Simulation summary

At the DFT (PBEsol) level, trigonal In-Au-Pd-Sn compound InAuPdSn (P3m1) shows a basal-plane resistivity scaling figure of merit (ρ0λ) of 8.290 10⁻¹⁶ Ω m² and a ρ0λ along c of 13.16 10⁻¹⁶ Ω m².
According to r2SCAN+D3(BJ), monoclinic hafnium platinum selenide HfPtSe₄ (P2/m) (under biaxial strain of +0.5% in the (100) plane) has a length of lattice vector a of 6.040 Å, a lattice parameter b of 3.760 Å, a c lattice constant of 6.225 Å, a calculated density of 8.101 g/cm³, a mean nearest-neighbour (NN) spacing of 2.567 Å and a minimum first-shell coordination distance d_min of Hf of 2.659 Å.
According to HSE06@PBE, monoclinic indium gallium aluminum nitride InGaAlN₃ (Cm) has a computed bandgap energy of 2.33 eV.
At the DFT (PBE) level, Cu3AsS4 (Pmn21) shows a distance from arsenic to the furthest atom in its first coordination sphere of 2.306 Å.
According to DFT (PBEsol), monoclinic Ge₂SeTe (Cm) (under biaxial strain of -1% in the (010) plane) (remark: doubtful: the gap is so narrow that the bands may be inverted) has a hole effective mass mh* harmonically averaged over directions of 0.082 m0.
At the r2SCAN meta-GGA level, monoclinic zirconium tungsten molybdenum nitride Zr₂WMoN₄ (Cm) (under biaxial strain of -0.5% in the (001) plane) shows a density of states within about 0.2 eV of the Fermi energy of 0.295 states/eV per atom, a strain energy Es of 1.229 meV per atom and an average of the two in-plane principal stresses (tension taken as positive) of -3.295 GPa.
At the DFT (PBE) level, Li2HfWO6 (R3) (-4.5% uniaxial strain along [0001]) shows a strain energy Es of 14.30 meV per atom and a σ (uniaxial, tension positive) of -8.947 GPa.
According to SevenNet-l3i5 (machine-learned potential), a sheet of TaWSe4 (+2% uniaxial strain in its plane, at right angles to a shortest lattice vector) has a strain energy Es of 2.847 meV per atom and a uniaxial stress (tension positive) of 1.366 N/m.
According to DFT (PBEsol), trigonal Hg₂STe (P3m1) (+1% (0001) biaxial strain, out-of-plane dimension fixed) (remark: without LO-TO splitting) has a maximum zone-center phonon frequency (no LO-TO splitting) of 230 cm⁻¹.
At the DFT (PBEsol) level, hexagonal LaH₂F (P6/mmm) shows an effective mass of electrons of 1.60 m0.
According to PBE0, monoclinic zinc gallium aluminum oxide Zn₆GaAl₃O₁₂ (Cm) (uniaxial ε_[001] = +2%, ε⊥ = 0) has a computed direct gap Eg,dir of 3.856 eV.
According to DFT (PBEsol), orthorhombic hafnium molybdenum nitride HfMoN₂ (Imm2) has a density of states within about 0.2 eV of the Fermi energy of 0.369 states/eV per atom.
As measured, CePd2Si2 (I4/mmm) has a band gap of 0 eV (a metal, no gap). At the DFT (PBEsol) level, tetragonal cerium palladium silicide CePd₂Si₂ (I4/mmm) shows a computed bandgap energy of 0.00 eV.
According to PET-MAD-S 1.6 (machine-learned potential), rhombohedral tungsten molybdenum nitride W₂MoN₃ (R3) (under biaxial strain of +0.8% in the (0001) plane) has a V/N of 11.9 Å³/atom.
According to DFT-LDA, rhombohedral InBBi₂ (R3m) has a formation enthalpy of 0.58 eV per atom.
According to PET-MAD-S 1.6 (machine-learned potential), an ultrathin sheet of cadmium lead oxide CdPb₅O₆ (uniaxially strained in-plane by +0.5%, normal to a shortest lattice vector) has a strain energy Es of 0.022 meV per atom and a uniaxial stress (tension positive) of 0.040 N/m.
According to PBE+U, rhombohedral europium iron carbide Eu₂Fe₁₇C₃ (R3̄m) has a length of lattice vector a of 8.748 Å and a c lattice constant of 12.41 Å.
In the lab, unstrained RbSO2F (P21/m) shows a volume of 19.46 Å³/atom (diffraction). At the SevenNet-0 (machine-learned potential) level, RbSO2F (P21/m) (+1% biaxial strain in the (001) plane) shows a V/N of 21.5 Å³/atom.
According to RPBE, the titanium nitride TiN has a density of states within about 0.2 eV of the Fermi energy of 0.437 states/eV per atom and an average vF of 6.886 10⁵ m/s.
According to GFN1-xTB (tight binding), orthorhombic AlB₃N₄ (Imm2) (remark: doubtful: it relaxed to a cell whose proportions differ from the given one's by over 8%) has a computed bandgap energy of 0.65 eV.
At the DFT (PBEsol) level, pyrite-type NiS₂ (Pa3̄) (+2% (001) biaxial strain, out-of-plane dimension fixed) shows a density of states within about 0.4 eV of the Fermi energy of 0.715 states/eV per atom, a strain energy Es of 8.626 meV per atom and an average of the two in-plane principal stresses (tension taken as positive) of 4.862 GPa.
At the optB88-vdW level, hexagonal gallium aluminum arsenide Ga₂AlAs₃ (P6₃mc) shows an effective mass of electrons of 0.03 m0.
According to PET-OMat-S (machine-learned potential), rhombohedral Ru-Ir-Sn compound RuIr₃Sn₄ (R3) has a bulk modulus K of 171 GPa.
At the DFT-LDA level, orthorhombic lithium zinc fluoride LiZnF₃ (Pnma) (remark: without LO-TO splitting) shows a maximum zone-center phonon frequency (no LO-TO splitting) of 531 cm⁻¹.